r²SCAN run on PtSnSe (Pca2₁) finished: calculated bandgap energy = 0.4 eV
HSE run on ScOCl (P4/nmm) finished: calculated bandgap energy = 5.6 eV
r²SCAN run on Lu₆Ni₂Sn (Immm) finished: calculated bandgap energy = 0.0 eV
DD-r²SCANH with spin-orbit coupling run on Cs₃AuO₃ (C2/m) finished: calculated bandgap energy = 4.4 eV
r²SCAN+U run on LiV₂F₆ (P321) finished: calculated bandgap energy = 0.3 eV
HSE run on Pt₂BeI (P4/nmm) finished: calculated bandgap energy = 0.0 eV
r²SCAN run on CoPd (I4₁/amd) finished: calculated bandgap energy = 0.0 eV; vs experiment: Pd0.5Co0.5 (alloy): band gap 0 eV (metallic, no gap)
HSE run on NaLi2GaP2 (I-42d) finished: calculated bandgap energy = 2.2 eV
r²SCAN+U run on Ni₃Mn₄F₁₄ (C2/m) finished: calculated bandgap energy = 3.5 eV
HSE run on TeI₂ (P3̄m1) finished: calculated bandgap energy = 1.7 eV
r²SCAN+rVV10 run on Tl2Hg3Ge2Se8 (C2) finished: calculated bandgap energy = 1.2 eV
HSE run on Mn₂ZnAs₂ (Cm) finished: calculated bandgap energy = 0.9 eV
DD-r²SCANH with spin-orbit coupling run on LiAuF4 (C2/m) finished: calculated bandgap energy = 6.8 eV
r²SCAN run on Ti₅Mo₂C₃N₄ (R3m) finished: calculated bandgap energy = 0.0 eV
HSE run on 2H-WTe₂ finished: calculated bandgap energy = 1.2 eV; vs experiment: WTe2 (1T' monolayer, Pmn21): band gap 0.06 eV (monolayer, film, doped, ARPES)
r²SCAN run on Cs₂Cu₂ZrS₄ (P4₂/mcm) finished: calculated bandgap energy = 2.3 eV
HSE run on SrCuSF (P4/nmm) finished: calculated bandgap energy = 3.0 eV; vs experiment: band gap 3.1 eV
HSE run on K₂TlFe₃O₆ (C2) finished: calculated bandgap energy = 3.3 eV
r²SCANh run on LiCaP (Pnma) finished: calculated bandgap energy = 2.4 eV
HSE run on LiAgO₂ (P4₂/mmc) finished: calculated bandgap energy = 2.1 eV
HSE run on PmLuO₃ (Cm) (remark: 4f levels left out) finished: calculated bandgap energy = 5.2 eV
r²SCAN run on Pd₂AgSn (Fm3̄m) finished: calculated bandgap energy = 0.0 eV
r²SCAN run on NiCoVSe4 (Imma) finished: calculated bandgap energy = 0.0 eV
HSE run on Ag₃PS₄ (Pmn2₁) finished: calculated bandgap energy = 2.3 eV; vs experiment: optical gap 2.43 eV (at room temperature, by diffuse reflectance)
DD-r²SCANH run on Li₂SiO₃ (Cmc2₁) finished: calculated bandgap energy = 9.8 eV
HSE run on CsSnBrCl₂ perovskite (P4/mmm) finished: calculated bandgap energy = 0.8 eV; vs experiment: CsSnBrCl2 (alloy, Pm-3m): band gap 2.42 eV (diffuse reflectance)
HSE run on Cs₃Sb₇ (P6₃mc) finished: calculated bandgap energy = 1.8 eV
r²SCAN+rVV10 run on TlMoCl₄ (P1̄) finished: calculated bandgap energy = 2.0 eV
r²SCAN run on Mo₂Al₃ (P3̄m1) finished: calculated bandgap energy = 0.0 eV
HSE run on Rb₃Cu₂Ge₂Cl₁₃ (Cm) finished: calculated bandgap energy = 0.8 eV
r²SCAN run on Zr₃Ni₃SnGe₂ (I4̄m2), non-spin-polarized finished: calculated bandgap energy = 0.7 eV
HSE run on LiOsWO₆ (R3) finished: calculated bandgap energy = 0.7 eV